| Formula | Symmetry | Case | Method | Remark | Result | experiment |
|---|---|---|---|---|---|---|
| ZnRhCo2C | P4/mmm | - | DFT-PBEsol | - | volume 10.9 Å³/atom | - |
| Nb₈TaZr₃ | No. 160 | - | DFT-HSE06 | - | density of states within about 0.4 eV of the Fermi level 1.293 states/eV per atom | - |
| AsCl5 | P63/mmc | on the lattice of SbCl5 | DFT-r2SCAN | - | mean electron mass 0.76 m_e | - |
| AuCl₃ (auric chloride) | No. 14 | (001) biaxial strain, ε = +1% | rev-vdW-DF2 | - | mean electron mass 1.77 m_e | - |
| Rh₃Ta | No. 194 | - | DFT-r2SCAN | - | density 14.09 g/cm³; mean distance to the nearest neighbour 2.710 Å; lattice constant a 5.497 Å; lattice constant c 4.410 Å; mean distance from the Rh site to its 12 nearest neighbours 2.730 Å | - |
| SnHgCd₂Te₄ | No. 1 | - | DFT-r2SCAN | - | hole mass (harmonic mean over directions) 0.388 m_e | - |
| SnZr₃ | No. 63 | - | PET-MAD-S 1.6 (machine-learned potential) | - | volume 22.2 Å³/atom | SnZr3 (Pm-3n): volume = 22.31 Å³/atom (diffraction) |
| Sr2Pd3CuBi4 | P-4m2 | -2.4% uniaxial strain along [100] | DFT-r2SCAN | - | lattice constant c 11.26 Å; density 9.165 g/cm³; mean distance to the nearest neighbour 2.898 Å; shortest distance from Pd to its first shell of neighbours 2.712 Å; longest distance from Pd to its first shell of neighbours 2.807 Å; mean transverse strain 0.940 % | - |
| C6H8N2 | P21/c | at 1.5 GPa | HSE06+D3(BJ) | - | calculated band gap 3.86 eV | - |
| Pr2Zr2O5S2 | I4/mmm | - | DFT-PBEsol | - | lattice constant a 3.963 Å; lattice constant c 23.86 Å; density 5.392 g/cm³; mean distance to the nearest neighbour 2.270 Å; shortest distance from S to its first shell of neighbours 2.884 Å; longest distance from S to its first shell of neighbours 3.493 Å | - |
| chalcostibite copper antimony disulphide | No. 62 | uniaxial strain ε = -1.2% along [010] | M06-2X | - | calculated band gap 4.35 eV | CuSbS2 (Pnma): optical gap = 1.4 eV (taken as an indirect edge, at an unstated temperature, by diffuse reflectance, on a powder) |
| Sn₂InNi₄Sb | No. 139 | - | r2SCAN+rVV10 | - | density of states within about 0.2 eV of the Fermi level 0.615 states/eV per atom | - |
| Ni₄HfS₄ | No. 121 | (110) biaxial strain, ε = -0.5% | DFT-r2SCAN | - | strain normal to the (110) plane 0.615 % | - |
| C2H8Cl2N4O2Zn | P-1 | - | rVV10 | - | volume 11.1 Å³/atom | - |
| LiMgCoPb | F-43m | - | AM05 | - | calculated band gap 0.00 eV | - |
| scheelite strontium tungsten oxide | No. 88 | uniaxial strain ε = +3% along [110] | DFT-r2SCAN | - | volume 14.9 Å³/atom | - |
| ZrPtCoSi₂ | No. 22 | - | DFT-r2SCAN | - | density 9.156 g/cm³; mean distance to the nearest neighbour 2.400 Å; lattice constant a 5.387 Å; lattice constant b 10.01 Å; lattice constant c 16.20 Å; mean distance from the Pt site to its 8 nearest neighbours 2.546 Å | - |
| Cd3Zn2Se3Te2 | Cm | -0.75% uniaxial strain along [100] | DFT-r2SCAN | - | longest distance from Se to its first shell of neighbours 2.683 Å; mean transverse strain 0.238 % | - |
| ZnBe₄Te₅ | No. 119 | - | DFT-r2SCAN | - | energy of formation -0.47 eV/atom | - |
| Ir4CoAl5 | P4/mmm | -1.2% biaxial strain in the (001) plane | DFT-r2SCAN | - | strain normal to the (001) plane 1.613 % | - |
| Ag₂RuO₂F₄ | No. 12 | (010) biaxial strain, ε = -2% | DFT-r2SCAN | - | volume 14.3 Å³/atom | - |
| Ca2SrUO6 | R-3 | - | PBEsol+U+D4 | without LO-TO splitting | top optical phonon 720 cm-1 | - |
| Tl₃Sc₅ | No. 123 | - | MACE-MPA-0 (machine-learned potential) | doubtful: it relaxed to a cell whose proportions differ from the given one's by over 8% | shear modulus (Hill average) 24.42 GPa; Young's modulus (Hill average) 64.54 GPa; elastic constant C11 95.58 GPa; elastic constant C12 39.37 GPa; elastic constant C13 55.27 GPa; elastic constant C33 61.16 GPa | - |
| Pt₃NiTe₄ | No. 69 | - | PBEsol+DMFT | - | largest lasting moment of a d shell in the paramagnet 0.229 μB; largest instantaneous moment of a d shell 0.939 μB; mass enhancement of the quasiparticles 1.274 | - |
| C₂₈H₂₄N₂O₄S₄ | No. 2 | - | HSE06+D3(BJ) | doubtful: the cell isn't fully relaxed | volume 10.2 Å³/atom | volume = 10.78 Å³/atom (296 K, diffraction) |
| YGe₂ | No. 191 | fixed YSi₂ cell | r2SCAN-L | - | density of states within about 0.2 eV of the Fermi level 0.563 states/eV per atom; mean Fermi velocity 6.975 10⁵ m/s | - |
| PdRbF₆ | No. 166 | - | SevenNet-l3i5 (machine-learned potential) | - | bulk modulus 16 GPa | - |
| Ba2MnWO6 | Fm-3m | at 10 GPa | SCAN | - | largest spin moment on one atom 4.454 μB | Ba2MnWO6 (Fm-3m): ordered moment = 4.5 μB (for Mn, give or take 0.1, at 2 K, by neutron diffraction, on a powder) |
| SnPdHf₆ | No. 143 | - | PET-OMAD-S (machine-learned potential) | - | energy of formation -0.28 eV/atom | - |
| Pb₄SnS₃Se₂ | No. 139 | - | DFT-PBEsol | - | shear modulus (Hill average) 31.28 GPa; Young's modulus (Hill average) 79.18 GPa; elastic constant C11 95.90 GPa; elastic constant C12 58.86 GPa; elastic constant C13 13.36 GPa; elastic constant C33 143.8 GPa | - |
| AlPd₂Ca₂ | No. 43 | - | PET-OMat-S (machine-learned potential) | - | volume 22.4 Å³/atom | - |
| Ni₂PtFeMn₂ | No. 99 | - | PBEsol+SOC | - | calculated band gap 0.00 eV | - |